ZrNbCN (R3m) / DFT-PBEsol / unit cell dimension a 3.186 Å / lattice constant c 15.67 Å / density 7.604 g/cm^3 / mean distance to the closest neighbouring atom 2.233 Å / min. internuclear distance 2.204 Å
ordered Sn0.5Ge0.25Si0.25 (Fmm2) / PET-OMat-S (machine-learned potential) / V/N 23.3 Å^3/atom
MoSSe (P-6m2) / r²SCAN+rVV10 / calculated width of the largest electronic gap close to E_F 0.657 eV / calculated ε(lowest unoccupied) − ε(highest occupied) 0.657 eV [observed: MoSSe (Janus 1H monolayer, P3m1): optical gap 1.75 eV (monolayer, 77 K, photoluminescence)]
(11-20)-oriented InBP2 surface (P3m1), slab thickness = 5.5 Å / DFT-PBEsol / electronic density of states near the Fermi level (within about 0.2 eV) 0.330 states/eV per atom
In4Se3S (P3m1), Pb substituting for In (site 4 of 4), under +1% of biaxial strain in the (0001) plane, 6.25% Pb / PBE+D3(BJ) (remark: doubtful: the moment doesn't fit the electron count, so bands are partly filled on this k-mesh) / M_tot per cell 0.557 Bohr magnetons / maximum local spin moment 0.080 Bohr magnetons
RuIr3Ni2Si3 (P3m1), Al substituting for Ir (next to 3 Ni, 1 Ru and 6 Si), 1 in 12 / DFT-r2SCAN / electronic density of states near the Fermi level (within about 0.4 eV) 0.663 states/eV per atom
(10-10)-oriented TaN surface (P63/mmc), slab thickness = 7.7 Å / DFT-PBEsol / surface energy γ 2.49 J/m^2
TaVP2 (Imm2) / DFT-PBEsol / unit cell dimension a 3.208 Å / b 3.268 Å / lattice constant c 10.92 Å / density 8.526 g/cm^3 / mean distance to the closest neighbouring atom 2.423 Å / min. internuclear distance 2.383 Å
ordered W0.5Mo0.5Te2 (Pmn21), two-dimensional crystal, 4-layer / MACE-MPA-0 (machine-learned potential) (remark: doubtful: it includes the strain energy of another functional's geometry) / energy of cleavage -0.14 J/m^2
MgTa2O6 (P42/mnm) / DFT-PBEsol / V/N 11.4 Å^3/atom [observed: volume 11.38 Å³/atom (diffraction)]
Ta3N5 (Cmcm) / DFT-r2SCAN (remark: doubtful: it includes the strain energy of another functional's geometry) / formation energy per atom -1.30 eV per atom [observed: formation enthalpy -1.101 eV/atom (powder, high-temperature oxide melt drop solution calorimetry)]
TaNbAsP (Imm2) / DFT-PBEsol (remark: without LO-TO splitting) / top zone-centre optical mode 383 cm^-1
Co (Fm-3m) / DFT-PBE / electronic density of states near the Fermi level (within about 0.2 eV) 1.169 states/eV per atom / Fermi velocity averaged over the Fermi surface 3.758 10⁵ m/s / DOS spin polarization near E_F -73.74 % / maximum local spin moment 1.741 Bohr magnetons [observed: Co (cubic close-packed (fcc), nanocrystalline, Fm-3m): ordered moment 1.8 μB (film, 21.6 nm, for Co, 300 K, SQUID magnetometry)]
Pd2As (P31m), neutral Pd vacancy (11-fold site), 27-atom cell, As-rich / MACE-MPA-0 (machine-learned potential) / formation energy E_f -0.01 eV
GaSb (P3m1), Ge replacing Ga (Ge_Ga), sublattice concentration 1/18 / DFT-PBE (remark: doubtful: it includes the strain energy of another functional's geometry) / substitution energy 0.69 eV
BiSbSe2Te (R3m), two-dimensional crystal, 2-layer / r²SCAN+rVV10 / calculated electronic band gap 0.91 eV [observed: bulk BiSbSe2Te (alloy, R-3m): band gap 0.26 eV (5 K, onset of infrared transmittance)]
D023 ZrAl3, Zn replacing Al (Zn_Al) (site 2 of 3), 8.33% Zn substitution / DFT-r2SCAN / electronic density of states near the Fermi level (within about 0.4 eV) 0.255 states/eV per atom
In2AlGaS6 (R3) / PET-OMAD-S (machine-learned potential) / V/N 19.7 Å^3/atom
PbCdTe2 (R-3m) / DFT-PBEsol (remark: doubtful) / electronic density of states near the Fermi level (within about 0.4 eV) 0.164 states/eV per atom
(110)-oriented RuCuAl2 surface (P4/mmm), slab thickness = 8.5 Å / DFT (LDA) (remark: doubtful) / density of states at the Fermi energy 0.344 states/eV per atom
InAl2P2As (P3m1) / DFT-PBEsol (remark: without LO-TO splitting) / top zone-centre optical mode 428 cm^-1
WNbO4 (Cmmm), (010) surface, 10.6 Å film / DFT-r2SCAN / calculated electronic band gap 0.00 eV
hexagonal antiperovskite Ba3NSb / DFT-PBE / formation energy per atom -0.87 eV per atom
(11-20)-oriented GaBAs2 surface (R3m), slab thickness = 3.7 Å / HSE06@PBE / calculated E_g^dir 2.083 eV
ordered In0.5Ga0.5Se (C2/m), two-dimensional crystal, thickness 1 layer / PBE+D3(BJ) / formation energy per atom -0.34 eV per atom
PdNiSi2 (P21/m) / DFT-PBE / unit cell dimension a 5.409 Å / b 3.410 Å / lattice constant c 5.938 Å / density 6.710 g/cm^3 / mean distance to the closest neighbouring atom 2.352 Å / lattice angle β of the conventional cell 90.47 degrees
CuAl2S4, two-dimensional crystal / AM05 (remark: doubtful) / workfunction 6.71 eV
Ti4Al2CN (P-3m1), (10-10) surface, 7.8 Å film / PET-OMat-S (machine-learned potential) / surface energy γ 2.37 J/m^2
(11-20)-oriented ordered Cd0.5Zn0.5Te surface (R3m), slab thickness = 9.0 Å / revPBE / CBM depth below vacuum 3.55 eV
β-Ge3N4 (P63/m), (0001) surface, 7.7 Å film / PW91 (remark: doubtful: it includes the strain energy of another functional's geometry) / surface energy γ 2.00 J/m^2
YTiGe (P4/nmm), neutral Y antisite on the Ti site (Y_Ti), 24-atom host supercell / DFT-PBEsol / mean radial displacement of the defect's first coordination shell (positive outward) 0.108 Å / max. displacement of host atoms 0.112 Å
(100)-oriented Bi2O2Se surface (I4/mmm), slab thickness = 3.9 Å / DFT-PBEsol / mean distance to the closest neighbouring atom 2.265 Å / height difference between the highest and lowest nuclei in the film 1.960 Å / min. internuclear distance 2.095 Å